Ga3In2As4Sb (No. 160), -1% biaxial strain in the (0001) plane by r2SCAN meta-GGA → lowest Γ-point phonon frequency excluding acoustic modes (imaginary reported as negative) 29.24 cm⁻¹
Au3AsTe4 (No. 121) by PET-OMat-S (machine-learned potential) → lowest Γ-point phonon frequency excluding acoustic modes (imaginary reported as negative) 27.25 cm⁻¹
CaIrNiSi2 (I-4m2) by GGA-PBEsol → lowest Γ-point phonon frequency excluding acoustic modes (imaginary reported as negative) 159.0 cm⁻¹
wolframite-type magnesium molybdate, at 2 GPa by r²SCAN+D3(BJ) → lowest Γ-point phonon frequency excluding acoustic modes (imaginary reported as negative) 119.8 cm⁻¹, average electronic part of the relative permittivity 4.534, zero-frequency electronic refractive index (directional average) 2.129; vs observed: MgMoO4 (C2/m) at ambient pressure: refractive index 1.82 (powder, at 589 nm, least principal value, grain immersion in white light)